Computed values

* monoclinic C$_{26}$H$_{12}$F$_2$N$_2$O$_4$ (P2$_1$/c), at 1 GPa: r²SCAN+D3(BJ) volume 9.4 Å³ per atom [experiment: C26H12F2N2O4 (P21/c) at ambient pressure: volume = 10.64 Å³/atom (295 K, diffraction)]
* monoclinic Cr$_3$WTi$_2$C$_6$ (C2/m), ε_[010] = -4.5%, uniaxial: DFT-r2SCAN volume 9.4 Å³ per atom
* tetragonal Zr$_2$FeIr$_2$CoGa$_2$ (P$\bar{4}$m2): MACE-MPA-0 (machine-learned potential) volume 15.2 Å³ per atom
* tetragonal PtNi$_3$ (I4/mmm), treated as non-magnetic: DFT-PBEsol volume 11.6 Å³ per atom
* orthorhombic BaCaHg$_2$Bi$_4$ (Imma): PET-OMAD-S (machine-learned potential) volume 29.5 Å³ per atom
* 6R-TaSe$_2$, at 3 GPa: r²SCAN+D3(BJ) volume 20.6 Å³ per atom [experiment: TaSe2 (P63/mmc) at ambient pressure: volume = 21.58 Å³/atom (diffraction)]
* orthorhombic Al$_3$NbO$_7$ (Pnma): MACE-MPA-0 (machine-learned potential) volume 13.6 Å³ per atom
* trigonal MgY$_2$S$_3$ (P$\bar{3}$m1): PET-OMat-S (machine-learned potential) volume 20.2 Å³ per atom
* cubic Mn$_2$CuCd (F$\bar{4}$3m): DFT-PBEsol volume 14.2 Å³ per atom
* monoclinic ordered In$_{0.625}$Ga$_{0.375}$As (C2/m): HSE12s volume 21.4 Å³ per atom
* monoclinic CdPb$_4$Se$_3$Te$_2$ (Cm): DFT-r2SCAN volume 30.2 Å³ per atom
* 3R beta-In$_2$Se$_3$: r²SCAN+D3(BJ) volume 25.5 Å³ per atom [experiment: volume = 27.85 Å³/atom (diffraction)]
* cyclohexaselenium (Se): PET-OMat-S+D3(BJ) (machine-learned potential) (remark: doubtful: it relaxed to a cell whose proportions differ from the given one's by over 8%) volume 25.9 Å³ per atom [experiment: volume = 27.51 Å³/atom (diffraction)]
* cubic Cr$_6$PdGa (Pm$\bar{3}$): PET-OMat-S (machine-learned potential) volume 12.3 Å³ per atom
* orthorhombic TiMoAs$_2$ (Pmc2$_1$), ε_[001] = -1%, uniaxial: DFT-PBEsol volume 16.2 Å³ per atom
* monoclinic Ba$_2$FeCu$_3$Ga$_{10}$ (Cm): PET-OMAD-S (machine-learned potential) volume 18.2 Å³ per atom